First-principles data

Within r²SCAN+rVV10, orthorhombic Sc₄C₃ (Cmmm) (remark: the magnetic order is undecided) is found to have a site magnetic moment (max.) of 0.06 μB, a saturation magnetisation μ_0M_s of 0.08 T and a Fermi-level spin polarization magnitude of 56 %.
cubic Rb₂CoTe₃O₁₂ (P4₃32) was studied in r²SCAN+U (remark: the magnetic order is undecided), where its site magnetic moment (max.) equals 1.03 μB, its saturation magnetisation μ_0M_s equals 0.05 T and its magnetic energy difference ΔE = E_other − EFM (lowest-energy other order) equals 0.0 meV per magnetic atom.
Within r²SCAN+rVV10, tetragonal Cs₂K₂Ni₃F₁₀ (I4/mmm) is found to have a site magnetic moment (max.) of 1.68 μB, a saturation magnetisation μ_0M_s of 0.00 T and a magnetic energy difference ΔE = E_other − EFM (lowest-energy other order) of -98 meV per magnetic atom.
Within DFT-r2SCAN, Pd2W4O11Te2 (I4/mmm) (remark: the magnetic order is undecided) is found to have a site magnetic moment (max.) of 0.26 μB, a saturation magnetisation μ_0M_s of 0.03 T, a Fermi-level spin polarization magnitude of 36 % and a magnetic energy difference ΔE = E_other − EFM (lowest-energy other order) of 0.0 meV per magnetic atom.
cubic Hg₂Pd₂O₇ (Fd3̄m) was studied in DFT-r2SCAN, where its site magnetic moment (max.) equals 0.34 μB, its saturation magnetisation μ_0M_s equals 0.13 T, its Fermi-level spin polarization magnitude equals 33 % and its magnetic energy difference ΔE = E_other − EFM (lowest-energy other order) equals 28 meV per magnetic atom.
Within r²SCAN+U, monoclinic VSiO₃ (C2/c) is found to have a site magnetic moment (max.) of 2.25 μB, a saturation magnetisation μ_0M_s of 0.00 T and a magnetic energy difference ΔE = E_other − EFM (lowest-energy other order) of -146 meV per magnetic atom.
orthorhombic Fe₃AlB₄ (Pmmm) was studied in DFT-r2SCAN, where its site magnetic moment (max.) equals 2.14 μB, its saturation magnetisation μ_0M_s equals 0.88 T, its Fermi-level spin polarization magnitude equals 2 % and its magnetic energy difference ΔE = E_other − EFM (lowest-energy other order) equals 24 meV per magnetic atom.
Within DFT-r2SCAN, Ag3Ta4O12 (Im-3) (remark: the magnetic order is undecided) is found to have a site magnetic moment (max.) of 0.18 μB, a saturation magnetisation μ_0M_s of 0.05 T, a Fermi-level spin polarization magnitude of 100 % and a magnetic energy difference ΔE = E_other − EFM (lowest-energy other order) of 2 meV per magnetic atom.
GdAlTi15Ge15O48 (R3) was studied in r²SCAN+U+rVV10 (remark: the magnetic order is undecided), where its site magnetic moment (max.) equals 6.84 μB, its saturation magnetisation μ_0M_s equals 0.08 T and its magnetic energy difference ΔE = E_other − EFM (lowest-energy other order) equals 0.0 meV per magnetic atom.
monoclinic Rb₂TiCl₄ (C2/c) was studied in r²SCAN+U (remark: the magnetic order is undecided), where its site magnetic moment (max.) equals 1.60 μB, its saturation magnetisation μ_0M_s equals 0.00 T and its magnetic energy difference ΔE = E_other − EFM (lowest-energy other order) equals 0.0 meV per magnetic atom.
Within r²SCAN+U, orthorhombic Cs₄Ti₃Cl₁₀ (Cmce) is found to have a site magnetic moment (max.) of 1.61 μB, a saturation magnetisation μ_0M_s of 0.00 T and a magnetic energy difference ΔE = E_other − EFM (lowest-energy other order) of -8 meV per magnetic atom.
tetragonal CaNi₂Ga₂ (I4/mmm) was studied in DFT-r2SCAN (remark: the magnetic order is undecided), where its site magnetic moment (max.) equals 0.22 μB, its saturation magnetisation μ_0M_s equals 0.00 T, its Fermi-level spin polarization magnitude equals 0.00 % and its magnetic energy difference ΔE = E_other − EFM (lowest-energy other order) equals -1 meV per magnetic atom.
K2Yb7 (P-3m1) was studied in r²SCAN+rVV10, where its site magnetic moment (max.) equals 0.03 μB, its saturation magnetisation μ_0M_s equals 0.02 T and its Fermi-level spin polarization magnitude equals 20 %.
Within DFT-r2SCAN, orthorhombic chromium phosphate (Pnma) is found to have a site magnetic moment (max.) of 2.38 μB, a saturation magnetisation μ_0M_s of 0.00 T and a magnetic energy difference ΔE = E_other − EFM (lowest-energy other order) of -5 meV per magnetic atom. Experimentally, CrPO4 (Cmcm) has an ordered moment of 2.55 μB (for Cr, 5 K, powder neutron diffraction).
trigonal TiFeOs₂Al₂ (P3̄m1) was studied in DFT-r2SCAN, where its site magnetic moment (max.) equals 2.22 μB, its saturation magnetisation μ_0M_s equals 0.00 T, its Fermi-level spin polarization magnitude equals 0.00 % and its magnetic energy difference ΔE = E_other − EFM (lowest-energy other order) equals -5 meV per magnetic atom.
Within DFT-r2SCAN, tetragonal Gd₄Si₂O₇S₃ (I4₁/amd) (remark: the magnetic order is undecided) is found to have a site magnetic moment (max.) of 6.90 μB, a saturation magnetisation μ_0M_s of 0.00 T and a magnetic energy difference ΔE = E_other − EFM (lowest-energy other order) of -2 meV per magnetic atom.
NaNiVO4 (Imma) was studied in DFT-r2SCAN, where its site magnetic moment (max.) equals 1.63 μB, its saturation magnetisation μ_0M_s equals 0.00 T and its magnetic energy difference ΔE = E_other − EFM (lowest-energy other order) equals -3 meV per magnetic atom.
Within DFT-r2SCAN, trigonal Gd₂V₂O₂Se₃ (P3m1) is found to have a site magnetic moment (max.) of 6.86 μB, a saturation magnetisation μ_0M_s of 0.00 T and a magnetic energy difference ΔE = E_other − EFM (lowest-energy other order) of -77 meV per magnetic atom.
triclinic K₂Li₃MnO₄ (P1̄) was studied in r²SCAN+U, where its site magnetic moment (max.) equals 3.13 μB, its saturation magnetisation μ_0M_s equals 0.00 T and its magnetic energy difference ΔE = E_other − EFM (lowest-energy other order) equals -5.8 meV per magnetic atom.
Within DFT-r2SCAN, cubic Ti₆Fe₇Al₁₆ (Fm3̄m) is found to have a site magnetic moment (max.) of 2.12 μB, a saturation magnetisation μ_0M_s of 0.09 T, a Fermi-level spin polarization magnitude of 4 % and a magnetic energy difference ΔE = E_other − EFM (lowest-energy other order) of -84 meV per magnetic atom.
Within DFT-r2SCAN, KBa7Ni9Ru3Zn4GeAs15 (Pmm2) is found to have a site magnetic moment (max.) of 0.34 μB and a Fermi-level spin polarization magnitude of 2 %.
Within r²SCAN+U, spinel ZnFe2O4 (Fd-3m) is found to have a site magnetic moment (max.) of 4.01 μB, a saturation magnetisation μ_0M_s of 0.00 T and a magnetic energy difference ΔE = E_other − EFM (lowest-energy other order) of -6 meV per magnetic atom. When ZnFe2O4 (Fd-3m) is measured, the ordered moment is 4 μB (spinel, for Fe, extrapolated to 0 K). When ZnFe2O4 (cubic spinel, Fd-3m) is measured, the saturation magnetisation is 0.289 T (film, nanostructure, 298 K, as-sputtered in 27 mTorr O2, nanocrystalline, cation-disordered).
Within DFT-r2SCAN, V6NiPd (Pm-3) is found to have a site magnetic moment (max.) of 0.69 μB, a saturation magnetisation μ_0M_s of 0.00 T, a Fermi-level spin polarization magnitude of 0.00 % and a magnetic energy difference ΔE = E_other − EFM (lowest-energy other order) of -17 meV per magnetic atom.
Within DFT-r2SCAN, MgCu2-type YbNi₂ is found to have a site magnetic moment (max.) of 0.21 μB, a saturation magnetisation μ_0M_s of 0.00 T and a Fermi-level spin polarization magnitude of 0.00 %.